First-principles data

Compound; Space group; Case; Method; Remark; Result; experiment
rhombohedral BiCrF6; #148; -; r2SCAN+U; -; E_f -2.73 eV per atom; -
monoclinic NaYHgS3; #11; -; r2SCAN+rVV10; -; ε_s 14.4; -
rhombohedral SrAl2Sb2O7; #155; -; hybrid DFT (HSE06); -; calculated minimum direct band gap 4.71 eV; -
tetragonal YCuAl3; #107; -; DFT (r2SCAN); -; resistivity ρ at 300 K 11.9 micro-ohm cm; -
orthorhombic NaAuTe2; #63; -; r2SCAN+rVV10; -; "calculated density 5.92 g/cm3; cohesive energy of the solid 2.88 eV per atom"; -
SbCl3; P63/mmc; -; r2SCAN+D4; -; E_f -0.90 eV per atom; SbCl3 (Pnma): formation enthalpy = -382.2 kJ/mol (298.15 K)
orthorhombic BaSrTiSnO6; #25; -; r2SCAN+rVV10; -; calculated band gap 3.39 eV; -
LuHfIr2; Fm-3m; -; DFT-PBEsol; -; E_f -0.85 eV per atom; -
hexagonal RaAu; #194; -; DFT (r2SCAN); -; "cohesive energy of the solid 3.05 eV per atom; density of states at the Fermi level 0.853 per eV per atom"; -
cubic KTcO3; #221; -; DFT-PBEsol; -; V/N 11.5 A^3/atom; -
cubic Mg2C; #225; -; DFT (r2SCAN); -; "calculated density 2.53 g/cm3; decomposition energy (negative if stable) 161 meV atom⁻¹; cohesive energy of the solid 3.52 eV per atom"; density = 2.503 g/cm³ (cubic)
LiCuS; Cmme; -; hybrid DFT (HSE06); -; calculated minimum direct band gap 3.01 eV; -
cubic BeThO3; #221; -; hybrid DFT (HSE06); -; calculated band gap 4.01 eV; -
orthorhombic HfGeTe4; #31; -; r2SCAN+rVV10; -; V/N 31.4 A^3/atom; HfGeTe4 (Cmc21): volume = 29.03 Å³/atom (290 K, diffraction)
zinc-blende GaAs; -; temperature: 300, bands: hse06, carriers: electrons, doping: 19; AMSET (r2SCAN's bands fitted to HSE06's, with spin-orbit coupling); -; "AMSET electron drift mobility at T = 300 K 6361 cm2/V·s; AMSET electron mobility along the second-best axis at 300 K 6361 cm2/V·s; POP share of the total electron scattering rate at 300 K (pure crystal) 89 %; polar optical phonon scattering rate of electrons in the pure crystal at 300 K 3.7 per ps; μ_e (n = 10¹⁹ cm⁻³, 300 K, AMSET) 1640 cm2/V·s; electrical conductivity at an electron concentration of 10¹⁹ cm⁻³ and 300 K (AMSET) 2628 S/cm"; electron mobility = 8500 cm²/(V s) (cubic, 300 K)
monoclinic CsNbB2O6; #8; -; DFT (r2SCAN); -; E_f -2.71 eV per atom; -
orthorhombic BaTeO3; #40; -; DFT (r2SCAN); -; "DOS effective mass of electrons m_de 2.84 m₀; minimum directional electron effective mass 0.69 m₀; electron effective mass in the heaviest direction 13.73 m₀; splitting between the lowest and next conduction bands at the conduction band minimum 1.08 eV; hole DOS mass 7.15 m₀; effective hole mass m_h* along the direction of smallest mass 0.53 m₀"; -
orthorhombic Sn2IF3; #20; -; DFT (r2SCAN); -; E_f -1.95 eV per atom; -
cubic Li2InSb; #225; -; hybrid DFT (HSE06); -; V/N 21.1 A^3/atom; -
AgHgTaSe4; I-4; -; hybrid DFT (HSE06); -; "calculated minimum direct band gap 1.40 eV; calculated density 6.32 g/cm3; decomposition energy (negative if stable) 118 meV atom⁻¹"; -
La4O5Cl2; R-3m; -; hybrid DFT (HSE06); -; calculated minimum direct band gap 5.45 eV; -
triclinic Zr(SCN)2S; #1; -; r2SCAN+rVV10; without LO-TO splitting; highest phonon wavenumber at q = 0 (without LO–TO splitting) 2098 cm^-1; -
monoclinic K2As2P; #12; -; DFT-PBE; -; "calculated density 2.68 g/cm3; decomposition energy (negative if stable) 83 meV atom⁻¹; cohesive energy of the solid 2.59 eV per atom"; -
cubic CsNbMoN4; #216; -; DFT (r2SCAN); -; V/N 23.4 A^3/atom; -